orthorhombic Ga2CaSe4 (space group Fddd)
functional: r2SCANh
volume: 25 Å³ per atom
experiment: volume 25.00 Å³/atom (diffraction)

BaLaCuTe3 (space group Pnma)
functional: AMSET (on r2SCAN's bands)
electron mobility (μe) in the PD: 25.7 cm²/Vs
hole drift mobility in the photodiode: 18.6 cm²/Vs

rhombohedral AlAsO3 (space group R-3)
functional: PBE0
net magnetization: 0.0 μB per atom

monoclinic GaNaTeO5 (space group C2/c)
functional: r2SCANh, of the electrons alone, at long wavelengths
optical anisotropy Δn: 0.051
real part of the refractive index: 1.786

Cd2Sn2Sb3P (space group C2)
functional: Boltzmann equation in r2SCAN+rVV10
remark: without scattering by electrons
κph anisotropy ratio (max/min, 300 K, r2SCAN-BTE): 1.04
κ_lat along the lowest-conductivity axis (T = 300 K, BTE, r²SCAN): 4.32 W m⁻¹ K⁻¹
direction-averaged lattice thermal conductivity κL at room temperature from dispersion-corrected r2SCAN: 4.39 W m⁻¹ K⁻¹

cristobalite-like GeSe2 (space group I-42d), bands: hse06, direction: fastest, kelvin: 300, field: 20, length: 50, deformation: 0.5
functional: ensemble Monte Carlo (on r2SCAN's valleys corrected by HSE06, with an input set by hand)
remark: with an input chosen by hand
average electron transit velocity for the first 50 nm traveled in a 20 kV/cm field: 0.15 10⁷ cm/s
electron mobility parallel to the electric field (Monte Carlo): 83 cm²/Vs

tetragonal Bi4AuRh (space group P4/mmm)
functional: r2SCAN+rVV10
density ρ: 11.93 g/cm^3
cohesion energy: 3.39 eV/atom
density of states at the Fermi energy: 0.33 per eV per atom

monoclinic SnZnSbP (space group Cc)
functional: the Bethe-Salpeter equation for an X-ray absorption spectrum (on r2SCAN's bands)
BSE absorption cross-section at the first P K-edge peak: 0.24 Mb

scheelite-type YVO4 (space group I41/a), (211) surface
functional: DFT (r2SCAN)
surface energy γ: 1.0 J/m^2

orthorhombic NbLuN2 (space group Pnma)
functional: DFT (r2SCAN)
volume: 12 Å³ per atom

HfZr5N6 (space group C2/m)
functional: DFT (r2SCAN)
polarised reflectance contrast ΔR at 633 nm: 0 points
imaginary part of the interband dielectric function averaged over 800–2500 nm: 7.4
mean absorption cross section per unit volume of a small sphere in water at wavelengths from 700 to 1350 nm: 0.6 μm² per μm³
mean absorption cross section per unit volume of a small sphere in water at wavelengths from 400 to 700 nm: 70.5 μm² per μm³

Pb3O4 (space group P42/mbc)
functional: r2SCANh
remark: without LO-TO splitting
top zone-centre optical mode: 575 cm^-1
experiment: highest zone-centre phonon 548 cm⁻¹ (minium, powder, 295 K, micro-Raman)